Calculated properties

YMn3V3Ge6 (space group P6mm) by AM05 => magnetization M 0.45 Bohr magnetons per atom
WHf5Cr2N8 (space group Cm) by MACE-MPA-0 (machine-learned potential) (remark: not the ground state; doubtful; without LO-TO splitting) => highest-frequency Γ mode without LO–TO splitting 535 1/cm
CoCdSb2S2 (space group Pm), -3% biaxial strain in the (001) plane by DFT-LDA (remark: doubtful) => strain energy Es 17.06 meV per atom
antifluorite magnesium stannide, at 1 GPa by PW91 => D(E) averaged from about 0.2 eV below to about 0.2 eV above EF 0.075 states/eV per atom
Sr3SnTi2O9 (space group P4/mmm) by DFT (PBE) => V/N 12.8 Å³/atom
h-boron nitride (space group P6_3/mmc), +1.6% uniaxial strain along [1-100] by GFN1-xTB (tight binding) => V/N 9.3 Å³/atom; vs observed: unstrained BN (P63/mmc): volume = 9.04 Å³/atom (diffraction)
Nb2SiN (space group P4/mmm) by DFT (PBE) => V/N 14.0 Å³/atom
ilmenite TiFeO3 (space group R-3), +2.4% biaxial strain in the (0001) plane by r2SCAN meta-GGA => maximum local spin moment 3.720 Bohr magnetons; vs observed: unstrained TiFeO3 (ilmenite, R-3): ordered moment = 4 μB (for Fe)
3R-tungsten disulfide by r2SCAN+D3(BJ) => static relative permittivity 10.8
GeSi3C4 (space group R3m), at 20 GPa by GFN1-xTB (tight binding) => D(E) averaged from about 0.2 eV below to about 0.2 eV above EF 0.099 states/eV per atom
TiAs (space group F-43m) by DFT (PBE) => theoretical density 4.257 g/cc, mean nearest-neighbour distance 2.496 Å, unit-cell edge length a 5.765 Å, shortest Ti–X distance (X any atom) 2.496 Å
Pb2SSe (space group Amm2) by DFT-LDA (remark: doubtful: it includes the strain energy of another functional's geometry) => formation enthalpy -0.50 eV per atom
MnP-type platinum monogermanide (space group Pnma), +1.5% biaxial strain in the (001) plane by DFT-LDA => unit-cell edge length a 5.785 Å, b lattice parameter 3.725 Å, cell length c 5.949 Å, theoretical density 13.87 g/cc, mean nearest-neighbour distance 2.474 Å, minimum distance from Pt to its nearest neighbors 2.474 Å; vs observed: PtGe (Pnma): a = 5.719, b = 3.697, c = 6.084 Å (diffraction, on the paper's own axes)
CdHgZn2S4 (space group P3m1), -1.2% biaxial strain in the (0001) plane by DFT (PBEsol) => lowest Γ-point phonon frequency excluding acoustic modes (imaginary reported as negative) 27.96 1/cm
ZnO (space group P42/mnm), +1% uniaxial strain along [001] by DFT (PBE) => lowest Γ-point phonon frequency excluding acoustic modes (imaginary reported as negative) 53.79 1/cm
TaNbN2 (space group C2/m), +1.5% biaxial strain in the (001) plane by rSCAN => D(E) averaged from about 0.2 eV below to about 0.2 eV above EF 0.165 states/eV per atom
spinel silicon nitride, +0.5% biaxial strain in the (001) plane by GFN1-xTB (tight binding) => V/N 9.1 Å³/atom; vs observed: unstrained Si3N4 (P63/m): volume = 10.42 Å³/atom (diffraction)
4H-silicon carbide, started as P63mc (form 2) by vdW-DF-cx (remark: doubtful: it includes the strain energy of another functional's geometry) => ΔE (vs. P3m1 phase) -0.09 meV per atom
NiPS3 (nickel phosphorus trisulfide) (space group C2/m), +1.5% biaxial strain in the (001) plane by rVV10 => maximum local spin moment 1.193 Bohr magnetons, strain energy Es 4.402 meV per atom, half-trace of the in-plane stress tensor (compression negative) 2.425 GPa; vs observed: unstrained NiPS3 (monoclinic layered honeycomb, C2/m): ordered moment = 1.05 μB (for Ni, quoted from earlier experiment)
Cu2AsBr (space group R3m) by PBE+D3 => Debye temperature from elastic constants 154.8 K
VGa3 (space group Pm-3n), at 10 GPa by DFT (PBEsol) (remark: not the ground state; doubtful) => D(E) averaged from about 0.2 eV below to about 0.2 eV above EF 0.830 states/eV per atom, spin polarization near the Fermi level 59.37 %, maximum local spin moment 0.383 Bohr magnetons
VNbN (space group P3m1) by DFT (PBE) => D(E) averaged from about 0.2 eV below to about 0.2 eV above EF 0.480 states/eV per atom, average Fermi velocity 4.549 10⁵ m/s
RuCo2IrSi8 (space group Pmmm) by r2SCAN+rVV10 => formation enthalpy -0.41 eV per atom
PtNi3GeSi3 (space group Pm), at 6 GPa by DFT (PBEsol) => D(E) averaged from about 0.2 eV below to about 0.2 eV above EF 0.290 states/eV per atom
Mg2SnHfO6 (space group R3) by LAK (remark: doubtful: it includes the strain energy of another functional's geometry) => formation enthalpy -2.95 eV per atom
Ta6Mn4Au5 (space group Pnnm) by DFT (PBE) => V/N 16.7 Å³/atom
YTaO4 (yttrium tantalate) (space group P-4m2) by DFT (PBE) => V/N 11.7 Å³/atom; vs observed: YTaO4 (P2/c): volume = 12.25 Å³/atom (diffraction)
tetragonal Tl-2201 by vdW-DF-C09 => V/N 15.7 Å³/atom; vs observed: Tl2Ba2CuO6 (Cmce): volume = 15.87 Å³/atom (diffraction)
γ-copper(I) bromide, +2% biaxial strain in the (001) plane by GFN1-xTB (tight binding) => lowest Γ-point phonon frequency excluding acoustic modes (imaginary reported as negative) 160.8 1/cm
SnSiO4 (space group C2) by DFT (PBE) => calculated energy band gap 2.96 eV
Fe2GeSi (space group P-6m2) by MACE-MPA-0 (machine-learned potential) => modulus of rigidity (Hill average) 90.42 GPa, Young's modulus E in the Hill approximation 227.2 GPa, stiffness matrix element C11 289.9 GPa, stiffness matrix element C12 112.7 GPa, stiffness matrix element C13 76.04 GPa, stiffness matrix element C33 291.4 GPa
Li6S2HCl (space group C2) by DFT (PBEsol) (remark: doubtful) => mean nearest-neighbour distance 2.127 Å